Calculated properties

Crystal	Space group	Case	Theory	Remark	Result	observed
Hf7CN6	R-3m	+2% biaxial strain in the (0001) plane	DFT (r2SCAN)	-	lattice constant a 3.267 Å; lattice constant c 54.09 Å; density 13.40 g/cm³; mean distance to the nearest neighbour 2.275 Å; shortest distance from Hf to its first shell of neighbours 2.270 Å; longest distance from Hf to its first shell of neighbours 2.330 Å	-
MoW2TaSe8	Pmm2	-	PBE+D3(BJ)	-	lattice constant a 3.318 Å; lattice constant b 12.66 Å; lattice constant c 5.752 Å; density 8.773 g/cm³; mean distance to the nearest neighbour 2.542 Å	-
corundum-type Mg4Ta2O9	P-3c1	+1.5% biaxial strain in the (11-20) plane	DFT (r2SCAN)	-	lattice constant a 5.196 Å; lattice constant c 14.24 Å; density 6.095 g/cm³; mean distance to the nearest neighbour 1.968 Å; shortest distance from Ta to its first shell of neighbours 1.904 Å; longest distance from Ta to its first shell of neighbours 2.139 Å	unstrained Mg4Ta2O9 (P-3c1): a = 5.165, c = 14.046 Å (diffraction)
PbCd2S3	Imm2	-	DFT (PBEsol)	-	lattice constant a 4.183 Å; lattice constant b 13.13 Å; lattice constant c 6.017 Å; density 5.310 g/cm³; mean distance to the nearest neighbour 2.562 Å	-
TlCuLi2As2	R3m	at a pressure of 10 GPa	DFT (PBEsol)	-	lattice constant a 4.079 Å; lattice constant c 20.49 Å; density 7.285 g/cm³; mean distance to the nearest neighbour 2.427 Å; mean distance from the Tl site to its 4 nearest neighbours 2.659 Å	-
CrNdO3	Pm-3m	-	DFT (PBEsol)	not the ground state	lattice constant a 3.803 Å; density 7.371 g/cm³; mean distance to the nearest neighbour 2.059 Å	a = 3.89 Å (diffraction); CrNdO3 (perovskite, Pnma): density 7.088 g/cm³ (from unit-cell volume)
Ru5Ta3B2	P4/mbm	under uniaxial strain of -3.6% in the [110] direction	DFT (PBE)	-	lattice constant a 9.324 Å; lattice constant c 3.044 Å; density 13.44 g/cm³; mean distance to the nearest neighbour 2.326 Å; shortest distance from B to its first shell of neighbours 2.175 Å; longest distance from B to its first shell of neighbours 2.223 Å	-
Cu3Al2	C2/m	+0.5% biaxial strain in the (001) plane	DFT (PBEsol)	-	lattice constant a 8.671 Å; lattice constant b 2.921 Å; lattice constant c 6.337 Å; density 6.372 g/cm³; mean distance to the nearest neighbour 2.528 Å; shortest distance from Cu to its first shell of neighbours 2.528 Å	unstrained Cu3Al2 (δ): density 6.25 g/cm³
PbSiP2	P3m1	ε_biax = -1% in the (0001) plane	PBE+D3(BJ)	-	lattice constant a 3.683 Å; lattice constant c 8.477 Å; density 4.957 g/cm³; mean distance to the nearest neighbour 2.341 Å; shortest distance from Si to its first shell of neighbours 2.204 Å; longest distance from Si to its first shell of neighbours 2.327 Å	-
ordered Hf0.5Zr0.5S2	-	two-dimensional (2D) nanosheet	DFT (PBE)	-	lattice constant a 3.675 Å; lattice constant b 6.362 Å; mean distance to the nearest neighbour 2.562 Å; height between the outermost atoms 2.894 Å; shortest distance from S to its first shell of neighbours 2.558 Å; longest distance from S to its first shell of neighbours 2.576 Å	-
VNb2TaO10	Pm	at a pressure of 3 GPa	DFT (r2SCAN)	-	lattice constant a 3.770 Å; lattice constant b 3.688 Å; lattice constant c 12.71 Å; density 5.449 g/cm³; mean distance to the nearest neighbour 1.859 Å; shortest distance from Ta to its first shell of neighbours 1.895 Å	-
Al2ZnP2I2	C2	ε_biax = +2% in the (001) plane	DFT (PBE)	-	lattice constant a 8.182 Å; lattice constant b 11.83 Å; lattice constant c 5.800 Å; density 3.530 g/cm³; mean distance to the nearest neighbour 2.447 Å; shortest distance from P to its first shell of neighbours 2.314 Å	-